At the r2SCAN level, zinc-blende BeS [F-43m] shows a lattice constant a of 4.869 Å. Experimentally, it has a = 4.86 Å (sphalerite, powder).

At the LDA (VWN) level, Mo3VS8 [P-6m2] shows a density of states within about 0.4 eV of the Fermi level of 0.209 states/eV per atom and a largest spin moment on one atom of 0.004 μB.

At the PBEsol level, the neutral point defect V_{In} (site 5 of 6) in monoclinic In6PAs5 [Cm, #8] (vs. pure elements, 36 atoms/cell) shows a formation energy of 3.30 eV.

According to PET-OMat-S (machine-learned potential), a (100)-oriented tetragonal SrNi2Ge2 surface [I4/mmm, #139] (d_slab = 12.4 Å) has a surface energy of 0.93 J/m².

According to RPBE, L21 TiAlCo2 (remark: doubtful) has a density of states within about 0.4 eV of the Fermi level of 0.498 states/eV per atom, a spin polarisation near the Fermi level of 60.27 % and a largest spin moment on one atom of 0.645 μB. In experiments on TiAlCo2 (Fm-3m), the ordered moment is 0.35 μB (for Co).

At the PBE level, a (100)-oriented ε-Au3In surface (d_slab = 9.4 Å) shows a density of states within about 0.2 eV of the Fermi level of 0.369 states/eV per atom.

At the LDA level, TiNbAlC [P-6m2] (under +0.5% of biaxial strain in the (0001) plane) shows a density of states within about 0.4 eV of the Fermi level of 0.352 states/eV per atom.

At the PBE level, the (0001) surface of Sr3CrN3 [P63/m] (10.5 Å film) (remark: doubtful) shows a theoretical band gap of 0.24 eV.

At the LDA level, 3R-NbS2 [R3m] (remark: doubtful: it includes the strain energy of another functional's geometry) shows a formation energy of -1.24 eV per atom. Measurements on NbS2 (phase not stated) find a formation enthalpy of -356 kJ/mol (298.15 K).

According to r2SCAN, cubic Ba2SbVO6 [Fm-3m, #225] has a largest spin moment on one atom of 1.866 μB.

According to optB88-vdW, the point defect Nb_{W} (next to 6 Mo and 2 W) in orthorhombic W3Mo5 [Pmmm, #47] (x_Nb = 16.7%) has a density of states within about 0.4 eV of the Fermi level of 0.552 states/eV per atom.

According to PBE, the neutral point defect V_{Ge} in rhombohedral Ge3Si3N8 [R3, #146] (28-atom supercell) has a net spin moment of the cell of 4 μB and a largest spin moment on one atom of 0.268 μB.

According to LDA, MgCdCl4 [C2/m] has a formation energy of -1.63 eV per atom.

At the PBE level, trigonal Ta2VC3 [P-3m1, #164] shows a bulk modulus of 310 GPa.

According to rSCAN, a (001)-oriented monoclinic Co2GeSi surface [P2_1, #4] (d_slab = 9.0 Å) (remark: doubtful: it includes the strain energy of another functional's geometry) has a surface energy of 2.01 J/m².

According to PBEsol, hexagonal Fe3Ge2 [P-6m2, #187] has a lattice constant a of 3.940 Å and a lattice constant c of 4.829 Å.